{"formula": "Cd6SnO8", "sg": "Fm-3m", "xc": "DFT-HSE06", "lattice parameter a [angstrom]": 9.401, "mass per unit volume [g cm⁻³]": 7.365, "mean nearest-neighbour distance [angstrom]": 2.224, "mean interatomic distance between cadmium and its 6 nearest neighbouring atoms [angstrom]": 2.361}
{"formula": "hafnium silicide Hf2Si", "sg": "I4/mcm", "case": "substitutional barium impurity at the hafnium site (Ba_{Hf}), 1 out of 16", "xc": "DFT-r2SCAN", "lattice parameter a [angstrom]": 6.618, "length of lattice vector c [angstrom]": 5.223, "average distance from the dopant site to its 15 nearest neighbors [angstrom]": 3.281, "ΔV/V (per-atom volumes) [%]": 3.224}
{"formula": "FePtCu2", "sg": "I-4m2", "case": "Pd substituting for Pt, 1 in 8", "xc": "DFT-r2SCAN", "lattice parameter a [angstrom]": 3.759, "length of lattice vector c [angstrom]": 7.232, "average distance from the dopant site to its 12 nearest neighbors [angstrom]": 2.625, "ΔV/V (per-atom volumes) [%]": -0.098}
{"formula": "indium sulfide InS", "sg": "C2/m", "xc": "r²SCAN+D3(BJ)", "lattice parameter a [angstrom]": 6.713, "unit-cell parameter b [angstrom]": 3.876, "length of lattice vector c [angstrom]": 8.443, "mass per unit volume [g cm⁻³]": 4.605, "mean nearest-neighbour distance [angstrom]": 2.522, "mean interatomic distance between indium and its 4 nearest neighbouring atoms [angstrom]": 2.589, "observed": "InS (Pnnm): density = 5.18 g/cm³"}
{"formula": "Cu3Au-type MnNi3", "case": "substitutional gallium impurity at the nickel site (Ga_{Ni}), 1 out of 24", "xc": "DFT-r2SCAN", "lattice parameter a [angstrom]": 3.560, "average distance from the dopant site to its 12 nearest neighbors [angstrom]": 2.544, "ΔV/V (per-atom volumes) [%]": 0.986}
{"formula": "Na2NiPbO4", "sg": "P2/m", "xc": "DFT-r2SCAN", "lattice parameter a [angstrom]": 5.441, "unit-cell parameter b [angstrom]": 3.235, "length of lattice vector c [angstrom]": 5.671}
{"formula": "rubidium nickel fluoride Rb2NiF4", "sg": "I4/mmm", "case": "substitutional aluminum impurity at the nickel site (Al_{Ni}), 1 out of 4", "xc": "DFT-r2SCAN", "lattice parameter a [angstrom]": 4.137, "length of lattice vector c [angstrom]": 13.51, "average distance from the dopant site to its 6 nearest neighbors [angstrom]": 1.819, "ΔV/V (per-atom volumes) [%]": 1.689}
{"formula": "MgCd7SSe7", "sg": "P3m1", "xc": "DFT-r2SCAN", "lattice parameter a [angstrom]": 4.303, "length of lattice vector c [angstrom]": 28.03}
{"formula": "Sc-Zn-Ga compound Sc2ZnGa", "sg": "P4/mmm", "case": "substitutional silicon impurity at the gallium site (Si_{Ga}), 1 out of 8", "xc": "DFT-r2SCAN", "lattice parameter a [angstrom]": 4.695, "length of lattice vector c [angstrom]": 3.340, "average distance from the dopant site to its 8 nearest neighbors [angstrom]": 2.848, "ΔV/V (per-atom volumes) [%]": -0.447}
{"formula": "Cs3Bi2Br9 perovskite", "xc": "DFT-r2SCAN", "lattice parameter a [angstrom]": 8.032, "length of lattice vector c [angstrom]": 9.931, "observed": "a = 7.985 Å (layered vacancy-ordered triple perovskite, powder XRD)"}
{"formula": "ruthenium gallium boride Ru2GaB", "sg": "C2/c", "case": "substitutional copper impurity at the ruthenium site (Cu_{Ru}), 1 out of 12", "xc": "DFT-r2SCAN", "lattice parameter a [angstrom]": 2.955, "unit-cell parameter b [angstrom]": 10.88, "length of lattice vector c [angstrom]": 5.875, "average distance from the dopant site to its 3 nearest neighbors [angstrom]": 2.198, "ΔV/V (per-atom volumes) [%]": -0.088}
{"formula": "hafnium tantalum carbide Hf3Ta4C7", "sg": "R-3m", "case": "substitutional boron impurity at the carbon site (B_{C}) (site 4 of 4), 14.3% B-doped", "xc": "DFT-r2SCAN", "lattice parameter a [angstrom]": 3.220, "length of lattice vector c [angstrom]": 55.18, "average distance from the dopant site to its 6 nearest neighbors [angstrom]": 2.278, "ΔV/V (per-atom volumes) [%]": 1.201}
{"formula": "Sn2Ge2SSe7", "sg": "Pm", "case": "Al substituting for Ge (next to 2 S and 4 Se), 1 in 4", "xc": "rVV10", "lattice parameter a [angstrom]": 6.666, "unit-cell parameter b [angstrom]": 3.826, "length of lattice vector c [angstrom]": 11.47, "average distance from the dopant site to its 6 nearest neighbors [angstrom]": 2.594, "ΔV/V (per-atom volumes) [%]": -1.982}
{"formula": "Mg2Cu3Ge", "sg": "P63/mmc", "case": "Fe substituting for Cu, 1 in 18", "xc": "DFT-r2SCAN", "lattice parameter a [angstrom]": 5.026, "length of lattice vector c [angstrom]": 7.973, "average distance from the dopant site to its 12 nearest neighbors [angstrom]": 2.702, "ΔV/V (per-atom volumes) [%]": 0.366}
{"formula": "Mg-Ag-Cu compound Mg4Ag2Cu", "sg": "R-3m", "xc": "DFT-r2SCAN", "lattice parameter a [angstrom]": 4.575, "length of lattice vector c [angstrom]": 22.00}
{"formula": "Mg4STe3", "sg": "Pmm2", "case": "As substituting for S, 1 in 4", "xc": "DFT-r2SCAN", "lattice parameter a [angstrom]": 4.470, "unit-cell parameter b [angstrom]": 9.011, "length of lattice vector c [angstrom]": 6.144, "average distance from the dopant site to its 4 nearest neighbors [angstrom]": 2.655, "ΔV/V (per-atom volumes) [%]": 1.081}
{"formula": "Cu-Zn compound Cu13Zn3", "sg": "P-6m2", "case": "substitutional lithium impurity at the zinc site (Li_{Zn}) (site 1 of 2), 1 out of 9", "xc": "DFT-r2SCAN", "lattice parameter a [angstrom]": 5.108, "length of lattice vector c [angstrom]": 8.326, "average distance from the dopant site to its 12 nearest neighbors [angstrom]": 2.557, "ΔV/V (per-atom volumes) [%]": -0.214}
{"formula": "Sr3Mg4Au4", "sg": "Immm", "case": "Pt substituting for Au (9-fold site), 1 in 12", "xc": "DFT-r2SCAN", "lattice parameter a [angstrom]": 4.334, "unit-cell parameter b [angstrom]": 8.253, "length of lattice vector c [angstrom]": 15.29, "average distance from the dopant site to its 9 nearest neighbors [angstrom]": 2.932, "ΔV/V (per-atom volumes) [%]": -0.684}
{"formula": "Pd-Au-Ag compound Pd9Au2Ag", "sg": "P4/mmm", "case": "substitutional indium impurity at the gold site (In_{Au}), 1 out of 4", "xc": "DFT-PBEsol", "lattice parameter a [angstrom]": 3.924, "length of lattice vector c [angstrom]": 11.81, "average distance from the dopant site to its 12 nearest neighbors [angstrom]": 2.783, "ΔV/V (per-atom volumes) [%]": 0.462}
{"formula": "CsSiTe3", "sg": "Cc", "case": "I substituting for Te (site 2 of 6), 1 in 24", "xc": "DFT-HSE06", "lattice parameter a [angstrom]": 8.721, "unit-cell parameter b [angstrom]": 14.21, "length of lattice vector c [angstrom]": 13.67, "average distance from the dopant site to its nearest neighbor [angstrom]": 2.517, "ΔV/V (per-atom volumes) [%]": 1.080}
{"formula": "Zr4S7Se", "case": "I substituting for S (site 3 of 3) in a sheet, 1 in 21", "xc": "DFT-r2SCAN", "lattice parameter a [angstrom]": 7.420, "vertical distance between the top and bottom atoms [angstrom]": 3.652, "average distance from the dopant site to its 3 nearest neighbors [angstrom]": 3.059, "relative change in area per atom [%]": 0.189}
{"formula": "Mg3NbFe8", "sg": "Cm", "xc": "DFT-r2SCAN", "lattice parameter a [angstrom]": 8.514, "unit-cell parameter b [angstrom]": 4.916, "length of lattice vector c [angstrom]": 8.514}
{"formula": "Si2CN4", "sg": "Aea2", "case": "substitutional nickel impurity at the silicon site (Ni_{Si}), 25% Ni-doped", "xc": "DFT-r2SCAN", "lattice parameter a [angstrom]": 5.569, "unit-cell parameter b [angstrom]": 13.97, "length of lattice vector c [angstrom]": 4.957, "average distance from the dopant site to its 4 nearest neighbors [angstrom]": 1.880, "ΔV/V (per-atom volumes) [%]": 3.604}
{"formula": "cesium actinium telluride CsAcTe2", "sg": "R-3m", "xc": "DFT-r2SCAN", "lattice parameter a [angstrom]": 4.908, "length of lattice vector c [angstrom]": 26.88}